Formula  Symmetry  Functional  Result  measured
Cs2HfF6  P-3m1  LDA  lattice constant a 6.185 Å; lattice constant c 4.792 Å  a = 6.39, c = 5 Å (diffraction)
hcp yttrium  P63/mmc  PBE+D3  lattice constant a 3.606 Å; lattice constant c 5.597 Å  a = 3.65, c = 5.741 Å (hcp, 298 K)
baddeleyite (zirconium(IV) oxide)  -  HSE06+D3  lattice constant a 5.095 Å; lattice constant b 5.194 Å; lattice constant c 5.243 Å; cell angle β 99.21 degrees  a = 5.147, b = 5.205, c = 5.319 Å (powder XRD, on the paper's own axes)
EuLiPSe4  Ama2  r²SCAN0  lattice constant a 9.835 Å; lattice constant b 9.949 Å; lattice constant c 7.534 Å  a = 10.559, b = 10.415, c = 6.492 Å (crystal structure refinement, on the paper's own axes)
TbRbSe2  R-3m  B3LYP  lattice constant a 4.307 Å; lattice constant c 24.125 Å  a = 4.22, c = 23.631 Å (153 K, diffraction)
orthoferrite TmFeO3  -  r²SCAN+rVV10  lattice constant a 5.550 Å; lattice constant b 7.511 Å; lattice constant c 5.172 Å  a = 5.576, b = 7.584, c = 5.251 Å (diffraction, on the paper's own axes)
rhombohedral dibismuth tritelluride  R-3m  PBE+D3  lattice constant a 4.383 Å; lattice constant c 30.388 Å  a = 4.38, c = 30.5 Å (rhombohedral)
KAg11V4O16  Pbca  LAK  lattice constant a 10.576 Å; lattice constant b 17.164 Å; lattice constant c 10.861 Å  -
orthorhombic calcium dibromide  -  GGA-PBE  lattice constant a 6.689 Å; lattice constant b 6.975 Å; lattice constant c 4.379 Å  a = 6.584, b = 6.871, c = 4.342 Å (diffraction, on the paper's own axes)
chromous orthosilicate (Cr2SiO4)  Fddd  LAK  lattice constant a 5.724 Å; lattice constant b 9.814 Å; lattice constant c 11.193 Å  a = 5.701, b = 9.585, c = 11.165 Å (diffraction, on the paper's own axes)
Ta2Mn3O8  I41/a  HSEsol  lattice constant a 11.165 Å; lattice constant c 9.743 Å  a = 11.273 Å (tetragonal anion-deficient fluorite-related, 300 K, powder neutron diffraction)
Cu2O(SO4)  C2/m  revPBE  lattice constant a 9.703 Å; lattice constant b 6.522 Å; lattice constant c 8.167 Å; cell angle β 125.22 degrees  a = 9.37, b = 6.319, c = 7.639 Å (on the paper's own axes)
elemental rubidium (Rb)  Im-3m  optB86b-vdW  lattice constant a 5.534 Å  a = 5.7 Å (bcc)
rutile-type iron difluoride  -  optB86b-vdW  lattice constant a 4.663 Å; lattice constant c 3.342 Å  a = 4.7, c = 3.3 Å (rutile)
AuYGe  P63mc  GGA-PBE  lattice constant a 4.471 Å; lattice constant c 7.357 Å  a = 4.406, c = 7.301 Å (single crystal, 295 K, single-crystal X-ray diffraction)
zinc gallium oxide spinel  -  RPBE  lattice constant a 8.528 Å  a = 8.328 Å (spinel)